Computed values

DFT-r2SCAN gives Na3InP2O8 (C2/m, monoclinic) a cell length a of 8.636 Å, a b lattice parameter of 5.465 Å, a c of 7.023 Å, a volumetric mass density of 3.745 g/cm³, an average nearest-neighbor distance ⟨dNN⟩ of 1.736 Å and an interaxial angle β in the conventional cell of 90.14 °. DFT-r2SCAN predicts that ordered MgSe0.5Te0.5 (R-3m, rhombohedral) has a cell length a of 4.037 Å, a c of 19.79 Å, a volumetric mass density of 4.551 g/cm³ and an average nearest-neighbor distance ⟨dNN⟩ of 2.825 Å. DFT-r2SCAN gives SrZn3Ga (I4mm, tetragonal) a cell length a of 4.348 Å, a c of 10.62 Å, a volumetric mass density of 5.848 g/cm³ and an average nearest-neighbor distance ⟨dNN⟩ of 2.721 Å. DFT-r2SCAN predicts that BaMgZnGa2 (F222, orthorhombic) has a cell length a of 6.482 Å, a b lattice parameter of 6.508 Å, a c of 11.24 Å, a volumetric mass density of 5.132 g/cm³, an average nearest-neighbor distance ⟨dNN⟩ of 2.843 Å and an average distance between Mg and its 4 nearest neighbours of 2.744 Å. DFT-r2SCAN predicts that InAl2N3 (Imm2, orthorhombic) ((010)-plane biaxial strain: +0.5%) has a cell length a of 3.227 Å, a b lattice parameter of 9.690 Å, a c of 4.601 Å, a volumetric mass density of 4.865 g/cm³, an average nearest-neighbor distance ⟨dNN⟩ of 1.929 Å and a shortest In–neighbor distance in the first coordination shell of 2.141 Å. DFT-r2SCAN predicts that CuInSiS4 (I-4) (+0.5% biaxial strain in the (001) plane) has a cell length a of 5.624 Å, a c of 9.685 Å, a volumetric mass density of 3.628 g/cm³, an average nearest-neighbor distance ⟨dNN⟩ of 2.210 Å, a shortest Cu–neighbor distance in the first coordination shell of 2.304 Å and a longest Cu bond length in the first coordination shell of 2.304 Å. DFT-r2SCAN predicts that Nb3CoAl3Si2 (P-62m, hexagonal) has a cell length a of 6.557 Å, a c of 3.530 Å, a volumetric mass density of 5.997 g/cm³ and an average nearest-neighbor distance ⟨dNN⟩ of 2.509 Å. Experiment gives GeN2 (Pa-3) at ambient pressure a = 4.67 Å. DFT-r2SCAN predicts that pyrite-type GeN2 (Pa-3) (at 5 GPa) has a cell length a of 4.651 Å, a volumetric mass density of 6.644 g/cm³, an average nearest-neighbor distance ⟨dNN⟩ of 1.632 Å, a shortest Ge–neighbor distance in the first coordination shell of 1.997 Å, a longest Ge bond length in the first coordination shell of 1.997 Å and a relative volume variation of -1.734 %. DFT-r2SCAN gives ordered In0.6Ga0.4P0.6Sb0.4 (R3m, rhombohedral) (+3% [1-100] uniaxial strain) a cell length a of 4.310 Å, a c of 52.17 Å, a volumetric mass density of 4.973 g/cm³, an average nearest-neighbor distance ⟨dNN⟩ of 2.534 Å, a shortest P–neighbor distance in the first coordination shell of 2.367 Å and a longest P bond length in the first coordination shell of 2.607 Å. In experiments on MgMoN2 (P63/mmc), a = 2.924 Å (powder XRD). DFT-r2SCAN gives MgMoN2 (P63/mmc, hexagonal) a cell length a of 2.909 Å, a c of 10.53 Å, a volumetric mass density of 6.382 g/cm³, an average nearest-neighbor distance ⟨dNN⟩ of 2.126 Å, a shortest N–neighbor distance in the first coordination shell of 2.118 Å and a longest N bond length in the first coordination shell of 2.150 Å. DFT-r2SCAN predicts that La3AlC (Pm-3m, cubic) has a cell length a of 5.217 Å, a volumetric mass density of 5.330 g/cm³, an average nearest-neighbor distance ⟨dNN⟩ of 2.825 Å and an average distance between C and its 6 nearest neighbours of 2.608 Å. As measured, TaCo3 (α, Cu3Au type, Pm-3m) has a density of 12.25 g/cm³ (X-ray density, metastable phase, X-ray diffraction). DFT-r2SCAN predicts that TaCo3 (Fmmm, orthorhombic) has a cell length a of 5.101 Å, a b lattice parameter of 5.101 Å, a c of 7.444 Å, a volumetric mass density of 12.27 g/cm³, an average nearest-neighbor distance ⟨dNN⟩ of 2.550 Å and an average distance between Co and its 12 nearest neighbours of 2.578 Å.